Compound & Space group & experiment & Theory & Result \\
\hline
La1 N1 Si2 Ti2 & I4/mmm & - & DFT-r2SCAN & density 4.800 g/cm³; mean distance to the nearest neighbour 2.190 Å; lattice constant a 3.938 Å; lattice constant c 13.60 Å; mean distance from the Ti site to its 4 nearest neighbours 2.581 Å \\
Pb2 S1 Se2 Zn1 & Imm2 & - & DFT-PBEsol & density 7.725 g/cm³; mean distance to the nearest neighbour 2.743 Å; lattice constant a 3.968 Å; lattice constant b 5.891 Å; lattice constant c 12.32 Å; mean distance from the Zn site to its 6 nearest neighbours 2.715 Å \\
Ir1 La1 & Cmcm & - & DFT-r2SCAN & density 11.46 g/cm³; mean distance to the nearest neighbour 2.895 Å; lattice constant a 4.056 Å; lattice constant b 11.31 Å; lattice constant c 4.182 Å; mean distance from the Ir site to its 9 nearest neighbours 3.019 Å \\
ordered ZnS0.5Se0.5 & P-4m2 & - & DFT-r2SCAN & density 4.763 g/cm³; mean distance to the nearest neighbour 2.372 Å; lattice constant a 3.904 Å; lattice constant c 5.531 Å; shortest distance from Zn to another atom 2.352 Å \\
Ag1 Ba1 Bi1 Mg1 & F-43m & - & DFT-r2SCAN & density 6.648 g/cm³; mean distance to the nearest neighbour 3.386 Å; lattice constant a 7.819 Å; mean distance from the Mg site to its 8 nearest neighbours 3.386 Å \\
Au1 La2 Sr1 & P4mm & - & DFT-PBEsol & density 7.237 g/cm³; mean distance to the nearest neighbour 3.287 Å; lattice constant a 3.763 Å; lattice constant c 9.113 Å; mean distance from the Au site to its 8 nearest neighbours 3.219 Å \\
Al1 Bi1 Hf1 & P4/nmm & - & DFT-r2SCAN & density 9.947 g/cm³; mean distance to the nearest neighbour 2.906 Å; lattice constant a 4.433 Å; lattice constant c 7.042 Å; mean distance from the Al site to its 9 nearest neighbours 3.018 Å \\
Ba2 Ca1 Ru1 Se6 & I4/m & - & DFT-PBEsol & density 5.556 g/cm³; mean distance to the nearest neighbour 2.688 Å; lattice constant a 6.707 Å; lattice constant c 11.82 Å; mean distance from the Se site to its first shell of neighbours 2.535 Å \\
Al4 La1 Ni2 Sc1 & Amm2 & - & DFT-r2SCAN & density 4.783 g/cm³; mean distance to the nearest neighbour 2.513 Å; lattice constant a 6.943 Å; lattice constant b 4.074 Å; lattice constant c 10.04 Å; mean distance from the La site to its 13 nearest neighbours 3.165 Å \\
TaZrN & P4/nmm & - & DFT-PBEsol & density 10.95 g/cm³; mean distance to the nearest neighbour 2.200 Å; lattice constant a 3.085 Å; lattice constant c 9.114 Å; mean distance from the Zr site to its first shell of neighbours 2.240 Å \\
Li1 O2 Sc1 & P6_3/mmc & - & DFT-r2SCAN & density 2.793 g/cm³; mean distance to the nearest neighbour 1.854 Å; lattice constant a 3.194 Å; lattice constant c 11.29 Å; mean distance from the Li site to its 2 nearest neighbours 1.764 Å \\
As1 I4 P3 Te4 & P3m1 & - & r²SCAN+D3(BJ) & density 5.418 g/cm³; mean distance to the nearest neighbour 2.773 Å; lattice constant a 7.921 Å; lattice constant c 6.689 Å; mean distance from As to its 6 nearest neighbours 2.889 Å; mean distance from P to its 6 nearest neighbours 2.844 Å \\
As3 Bi1 Si1 Sn1 Zn2 & P1 & - & DFT-r2SCAN & density 5.817 g/cm³; mean distance to the nearest neighbour 2.469 Å; lattice constant a 5.874 Å; lattice constant b 5.915 Å; lattice constant c 7.149 Å; mean distance from the Bi site to its 4 nearest neighbours 2.719 Å \\
Cu3 Ta1 Ti4 & P4/mmm & - & DFT-PBEsol & density 7.982 g/cm³; mean distance to the nearest neighbour 2.689 Å; lattice constant a 2.745 Å; lattice constant c 15.54 Å; mean distance from the Ta site to its 8 nearest neighbours 2.846 Å \\
P5 Ta3 & Cmcm & - & DFT-PBEsol & density 8.458 g/cm³; mean distance to the nearest neighbour 2.371 Å; lattice constant a 4.890 Å; lattice constant b 10.58 Å; lattice constant c 10.59 Å; mean distance from the P site to its first shell of neighbours 2.455 Å \\
scandium disilicide & P6/mmm & a = 3.66, c = 3.87 Å (diffraction) & DFT-r2SCAN & density 3.320 g/cm³; mean distance to the nearest neighbour 2.521 Å; lattice constant a 4.002 Å; lattice constant c 3.648 Å; mean distance from the Si site to its 3 nearest neighbours 2.310 Å \\